At the mTASK level, Ba2YAgO4 (P4/mmm) (pressurized to 20 GPa) shows a theoretical minimum direct energy gap of 2.845 eV. At the HSE06 level, RbCdSbCl6 (P312) (+1.2% (0001) biaxial strain) shows a theoretical minimum direct energy gap of 4.363 eV, an energy relative to the unstrained structure of 0.861 meV/atom and an average in-plane stress (tensile positive) of 0.370 GPa. At the LDA level, ordered Ge0.125Si0.875 (I-42m) shows a theoretical minimum direct energy gap of 0.539 eV. At the LDA level, ZnTiBr6 (R-3) shows a theoretical minimum direct energy gap of 1.236 eV. According to HSE03, ordered BeZnS1.5Se0.5 (P3m1) has a theoretical minimum direct energy gap of 3.341 eV. At the DD-r2SCANH level, ordered Mg1.5Zn0.5SnO3 (P4mm) (pressurized to 6 GPa) shows a theoretical minimum direct energy gap of 2.886 eV. At the TASK level, NaBeSb (P4/nmm) (lattice parameters set to NaBeAs values) shows a theoretical minimum direct energy gap of 1.508 eV. According to HSE06, SiC2N4 (Pn-3m) (+2% (001) biaxial strain) has a theoretical minimum direct energy gap of 5.598 eV, an energy relative to the unstrained structure of -0.139 meV/atom and an average in-plane stress (tensile positive) of -0.085 GPa. According to HSE06, Cd5SnS5Se (P3m1) (lattice parameters set to Pb5SnS5Se values) has a theoretical minimum direct energy gap of 1.213 eV. At the rVV10 level, ordered Hf0.25Zr0.75Se3 (Cm) shows a theoretical minimum direct energy gap of 0.421 eV. At the HSE06+D3(BJ) level, HfTi2S6 (C2/m) shows a theoretical minimum direct energy gap of 1.081 eV. At the HSE06 level, ordered Cd0.25Zn0.75O (R-3m) (biaxially strained by +2% in the (0001) plane, cell otherwise fixed) shows a theoretical minimum direct energy gap of 1.817 eV and a median optical transition energy of 8.585 eV. Measurements on Cd0.25Zn0.75O (alloy, P63mc) find a band gap of 2.46 eV (film, near-band-edge luminescence). According to PBE0, Ba3ZnAs2O (P4/mmm) (at 2 GPa) has a theoretical minimum direct energy gap of 1.742 eV and a median optical transition energy of 5.757 eV. At the HSE06+D3 level, C6H18BGaO (P21/c) shows a theoretical minimum direct energy gap of 6.849 eV. According to HSE06@PBE, Ba2CdS3 (Pnma) ([100]–[001] shear strain: +5.4%) has a theoretical minimum direct energy gap of 2.992 eV. At the LDA level, Ir4Sb4SeS3 (R3) shows a theoretical minimum direct energy gap of 1.468 eV.